Task: estimate the GFN1-xTB (tight binding) result for Ga3In2BP6 (space group Pmm2, #25) (remark: without LO-TO splitting).
Answer: highest Γ-point phonon frequency 565 cm-1

Q: What does DFT (PBEsol) give for GaZn2Ca3 (space group P4/mmm, #123) (remark: without LO-TO splitting)?
A: The highest Γ-point phonon frequency is 178 cm-1.

Task: estimate the DFT (r2SCAN) result for BaPbLu4O8 (space group Amm2) (+3% biaxial strain in the (001) plane) (remark: without LO-TO splitting).
Answer: highest Γ-point phonon frequency 547 cm-1

Task: estimate the hybrid DFT (HSE06) result for osmium dinitride (space group Pnnm, #58) (remark: without LO-TO splitting).
Answer: highest Γ-point phonon frequency 964 cm-1

Q: What does DFT (r2SCAN) give for HfV2N (space group P4/nmm) (on the lattice of TiV2N) (remark: without LO-TO splitting)?
A: The highest Γ-point phonon frequency is 644 cm-1.

Q: What does DFT (r2SCAN) give for scheelite-type lead tungstate (initial space group C2/c) (remark: without LO-TO splitting)?
A: The highest Γ-point phonon frequency is 918 cm-1.
In experiments on it, the highest zone-centre phonon is 906 cm⁻¹ (scheelite, 300 K, Raman scattering).

Q: What does DFT (PBEsol) give for Ag3CaB (space group P-6m2, #187) (remark: without LO-TO splitting)?
A: The highest Γ-point phonon frequency is 358 cm-1.

Task: estimate the PET-OMAD-S (machine-learned potential) result for Sn2Pb3MgTe6 (space group C2/m, #12) (remark: without LO-TO splitting).
Answer: highest Γ-point phonon frequency 170 cm-1

Task: estimate the hybrid DFT (HSE06) result for lithium tetraiodoaluminate (space group I-4, #82) (-1.5% (100) biaxial strain, out-of-plane dimension fixed) (remark: without LO-TO splitting).
Answer: highest Γ-point phonon frequency 342 cm-1

Task: estimate the DFT (r2SCAN) result for TaZr3C2N2 (space group R-3m, #166) (under biaxial strain of +3% in the (0001) plane) (remark: without LO-TO splitting).
Answer: highest Γ-point phonon frequency 628 cm-1

Q: What does PET-OMat-S (machine-learned potential) give for InB4AsSb4 (space group R3m, #160) (remark: without LO-TO splitting)?
A: The highest Γ-point phonon frequency is 646 cm-1.

Q: What does BEEF-vdW give for sulfur dioxide (space group Aea2, #41) (at 1 gigapascals) (remark: without LO-TO splitting)?
A: The highest Γ-point phonon frequency is 1247 cm-1.
Experiment gives SO2 (Aea2) at ambient pressure a highest zone-centre phonon of 1322 cm⁻¹ (infrared absorption).